DFT results

BrNW in P-6m2, #187; rVV10; calculated density: 9.953 g/cm3; average nearest-neighbor distance: 2.395 angstrom; a-axis length: 3.087 angstrom; cell length c: 11.23 angstrom; average W-site bond length (first coordination sphere): 2.626 angstrom
PtSi in I-4m2, #119; DFT (LDA); electronic density of states near the Fermi level (within about 0.2 eV): 0.463 states/eV per atom
Fe<sub>2</sub>Ge<sub>2</sub>MnPt in P3m1, #156, cell parameters taken from MnFe<sub>2</sub>NiGe<sub>2</sub>; DFT-PBE; total magnetic moment per atom: 0.86 Bohr magnetons per atom
FeB-type NiY, (001) in-plane biaxial strain of +0.8%; DFT-PBEsol; V/N: 19.4 Å³/atom; vs measured: unstrained NiY (Pnma): volume = 20.34 Å³/atom (diffraction)
Ga<sub>3</sub>N<sub>4</sub>Sb in P-43m, #215; PET-MAD-S 1.6 (machine-learned potential); V/N: 13.0 Å³/atom
pyrite-type P<sub>2</sub>Pt in Pa-3, #205, (001) in-plane biaxial strain of +1.5%; DFT-r2SCAN (remark: doubtful); direction-averaged hole mass m<sub>h</sub> (harmonic mean): 0.226 m0
Mn<sub>2</sub>SSe in P-6m2, #187; SevenNet-l3i5 (machine-learned potential) (remark: doubtful: it relaxed to a cell whose proportions differ from the given one's by over 8%); bulk modulus K: 57 GPa
Co<sub>2</sub>OS in P-6m2, #187, at 10 GPa; rSCAN; calculated band gap: 0.00 eV
CNZr<sub>2</sub> in C2/m, #12, (001) in-plane biaxial strain of +2.4%; DFT-r2SCAN; V/N: 13.0 Å³/atom
In2TeS in Ima2, +1% uniaxial strain along [100]; DFT-r2SCAN; V/N: 30.0 Å³/atom
GeO<sub>4</sub>Sn in Cmmm, #65, uniaxial strain ε = -3% along [010]; rigid-ion Morse (force field); V/N: 10.4 Å³/atom
FeO<sub>3</sub>Sc in R3m, #160; DFT-PBEsol; V/N: 10.7 Å³/atom
Hf<sub>2</sub>S<sub>8</sub>TiZr in P-42m, #111, at 2.5 GPa; DFT-PBE; calculated band gap: 0.64 eV
cubic O<sub>3</sub>SrTi; HSE03; calculated direct band gap: 3.460 eV; vs measured: smallest direct gap = 3.77 eV (cubic perovskite, single crystal, 300 K, spectroscopic ellipsometry)
Hf<sub>2</sub>S in P6<sub>3</sub>/mmc, #194; DFT-PBE; a-axis length: 3.387 angstrom; cell length c: 11.81 angstrom; calculated density: 11.01 g/cm3; average nearest-neighbor distance: 2.634 angstrom; minimum first-shell distance around Hf: 2.634 angstrom; longest Hf bond length in the first coordination shell: 2.634 angstrom; vs measured: a = 3.374, c = 11.788 Å (hexagonal), density = 11 g/cm³ (x-ray)
Cd3ZnS2Se2 in Cm; MACE-MPA-0 (machine-learned potential); formation energy: -0.66 eV/atom
CuAu-ordered Ga2AsP in P-4m2, -4.5% biaxial strain in the (001) plane; r2SCAN+D3(BJ); V/N: 20.3 Å³/atom
GeSe<sub>10</sub>Sn<sub>4</sub> in P-3m1, #164, uniaxial strain ε = +2.4% along [1-100]; PBE+D3(BJ); a-axis length: 3.858 angstrom; cell length c: 29.45 angstrom; calculated density: 5.932 g/cm3; average nearest-neighbor distance: 2.699 angstrom; minimum first-shell distance around Se: 2.624 angstrom; longest Se bond length in the first coordination shell: 2.746 angstrom
PtS<sub>4</sub>W in P-6m2, #187, (0001) in-plane biaxial strain of -1%; PBE+D3(BJ); a-axis length: 3.213 angstrom; cell length c: 11.95 angstrom; calculated density: 7.880 g/cm3; average nearest-neighbor distance: 2.418 angstrom; minimum first-shell distance around W: 2.421 angstrom; longest W bond length in the first coordination shell: 2.421 angstrom
Bi<sub>3</sub>Ga<sub>2</sub>In in P3m1, #156, (10-10) in-plane biaxial strain of +0.75%; DFT (LDA); electronic density of states near the Fermi level (within about 0.2 eV): 0.146 states/eV per atom
LiNaNb<sub>2</sub>O<sub>6</sub> in R3, #146; CHGNet 0.3.0 (machine-learned potential); V/N: 12.0 Å³/atom
zinc-blende GaSb in F-43m, +2% uniaxial strain along [001]; DFT-PBEsol; strain-induced change in total energy: 1.873 meV/atom; uniaxial stress σ (positive in tension): 1.155 GPa
Se<sub>4</sub>VW in P-6m2, #187; DFT-HSE06; maximum site-projected spin moment: 1.159 μ_B
AuCl<sub>6</sub>Na<sub>2</sub>Y in Fm-3m, #225, at 2 GPa; GLLB-SC; direction-averaged hole mass m<sub>h</sub> (harmonic mean): 0.793 m0
AuPt<sub>7</sub> in Fm-3m, #225; PET-OMat-S (machine-learned potential); bulk modulus K: 234 GPa
AuGaTe<sub>2</sub> in P4/nmm, #129; MACE-MPA-0 (machine-learned potential); V/N: 25.1 Å³/atom
Mg8Fe4B in Fd-3m; DFT-PBE; total magnetic moment per atom: 0.61 Bohr magnetons per atom
YTaO4 in Pbcn; DFT-PBE; V/N: 13.0 Å³/atom; vs measured: YTaO4 (P2/c): volume = 12.25 Å³/atom (diffraction)
CdCu<sub>2</sub>Te<sub>4</sub>Ti in I-42m, #121, uniaxial strain ε = -0.5% along [110]; DFT-PBEsol; V/N: 28.7 Å³/atom
CoPt<sub>2</sub>RuSi<sub>4</sub> in Pm, #6; DFT (LDA); electronic density of states near the Fermi level (within about 0.2 eV): 0.298 states/eV per atom; maximum site-projected spin moment: 0.000 μ_B
CGePb<sub>2</sub> in Cm, #8; DFT-PBE; formation energy: 0.94 eV/atom
GeO<sub>3</sub>Ti in Amm2, #38; MACE-MPA-0 (machine-learned potential); V/N: 12.5 Å³/atom